Calculated properties

ZrSn2 (Cmcm)
functional: GGA-PBEsol
atomic volume: 22.4 A^3/atom

VAg₄ (Fmmm)
functional: SevenNet-0 (machine-learned potential)
atomic volume: 16.9 A^3/atom

Pb₃SrO₄ (Cmmm)
functional: GGA-PBEsol
atomic volume: 17.2 A^3/atom

rock-salt lanthanum monoxide (Fm3̄m), (001)-plane biaxial strain: +3%
functional: r²SCAN
atomic volume: 17.8 A^3/atom

Y₂VFeO₂Se₄ (C2/m)
functional: GGA-PBEsol
atomic volume: 16.2 A^3/atom

TaNbWZn (I4/mmm)
functional: HSE06
atomic volume: 16.5 A^3/atom

RaTe (Fm-3m)
functional: PET-MAD-S 1.6+D3(BJ) (machine-learned potential)
atomic volume: 47.1 A^3/atom

Ti₆O (Cmmm)
functional: MS-PBEl
atomic volume: 15.2 A^3/atom
measured: Ti6O (P-31m): volume 15.43 Å³/atom (diffraction)